[DFT (PBE)] Pb3Ti2SnO9 [Cm, monoclinic], +1.5% (001) biaxial strain, out-of-plane dimension fixed: effective mass of electrons = 0.99 m₀
[r2SCAN meta-GGA] rutile NbO2, at 6 GPa: density = 6.007 g/cm3, average distance from each atom to its closest neighbor = 1.988 Å, d_min(Nb–any atom) = 1.988 Å; vs experiment: NbO2 (rutile type, P42/mnm) at ambient pressure: density 5.9 g/cm³
[PET-OMAD-S (machine-learned potential)] ordered PtSn0.5Si0.5 [Pmc21, orthorhombic]: lowest q = 0 optical phonon frequency ν_opt (minus sign if imaginary) = 11.57 cm-1
[LAK] ordered Ge0.25Si0.75O2 [C2, monoclinic]: calculated band gap = 5.64 eV
[r2SCAN meta-GGA] V2CP MAX phase: density = 5.450 g/cm3, average distance from each atom to its closest neighbor = 2.155 Å, a = 3.070 Å, cell parameter along the c axis = 10.82 Å, average V-site bond length (3 nearest neighbors) = 2.069 Å; vs experiment: density 5.38 g/cm³ (theoretical density from lattice parameters), a = 3.08, c = 10.91 Å
[r2SCAN meta-GGA] Fe2PO5 [Imma, orthorhombic]: net spin moment = 0.00 μB per atom
[DFT (PBEsol)] TaWAl6 [P4/mmm, tetragonal]: average volume per atom = 15.2 Å^3/atom
[DFT (PBEsol)] SrCu2As2 [I4/mmm, tetragonal], using the SrPd2As2 cell parameters: bulk resistivity × MFP, c direction = 29.34 10⁻¹⁶ Ω m²
[DFT (PBEsol)] Tl4O3, sheet, both in-plane lattice constants changed by +1%: E_vac − E_VBM = 4.66 eV
[DFT (PBEsol)] Al2TaNbO8 [Cm], +2.4% biaxial strain in the (010) plane: calculated band gap = 3.76 eV
[r2SCAN+D4] Cd3H4O5 [P-3m1]: effective mass of electrons = 0.28 m₀
[HSE06@PBE] Sb2SeTe2, sheet, uniaxial ε = +1% along the shortest lattice translation: calculated direct gap Eg,dir = 1.157 eV
[PET-OMat-S (machine-learned potential)] PtMg2 [Fm-3m], on the lattice of PtIn2: lowest q = 0 optical phonon frequency ν_opt (minus sign if imaginary) = 153.8 cm-1
[DFT (PBEsol)] HfGe4SiN8 [C2/m, monoclinic], uniaxially strained by -1.5% along [001]: average volume per atom = 10.3 Å^3/atom
[GFN1-xTB (tight binding)] brookite (TiO2): average volume per atom = 9.6 Å^3/atom; vs experiment: volume 10.72 Å³/atom (diffraction)
[MACE-MPA-0 (machine-learned potential)] Cd8S7Se [P3m1]: average volume per atom = 26.8 Å^3/atom